Crystal, Symmetry, Case, Theory, Calculated band-gap energy [eV], measured
Mo1 W1, "Cmme, #67", +3% biaxial strain in the (100) plane, revPBE, 0.00, -
Mn4 Se1 Te3, "Pm-3m, #221", on the lattice of Ca4Te3Se, LDA, 0.00, -
Cu1 Fe1 Ni4 S8, "F-43m, #216", "+2% uniaxial strain along [111], other dimensions held", GGA-PBE, 0.00, -
ZnS, P63mc, on the lattice of ZnSe, GGA-PBE, 1.41, unstrained ZnS (phase not stated): band gap = 3.6 eV (300 K)
wurtzite InN, -, -, HSE06, 0.69, "band gap = 0.7 eV (300 K, direct)"
alpha-HgS, -, "-3% biaxial strain in the (0001) plane, other dimensions held", LDA, 0.76, "unstrained HgS (hexagonal, P3121): band gap = 2.0 eV (300 K)"
ZrSi3O8, Fmm2, -2% uniaxial strain along [001], GGA-PBE, 4.90, -
Fe12 Pd1 Pt3, "I4/mmm, #139", +1% uniaxial strain along [001], GGA-PBEsol, 0.00, -
β-Sn3N4, P63/m, +0.75% uniaxial strain along [0001], r²SCAN, 0.52, "unstrained Sn3N4 (γ, spinel, Fd-3m): band gap = 1.6 eV (direct, approximate)"
orthorhombic LaScO3, -, +1% biaxial strain in the (001) plane, HSEsol, 5.83, unstrained LaScO3 (Pnma): band gap = 6.0 eV (onset of optical conductivity)
C1 N1 Ta1 W1, "Cm, #8", -, GGA-PBE, 0.00, -
In1 N4 Sc3, "Cmmm, #65", -1.2% biaxial strain in the (001) plane, GGA-PBEsol, 0.63, -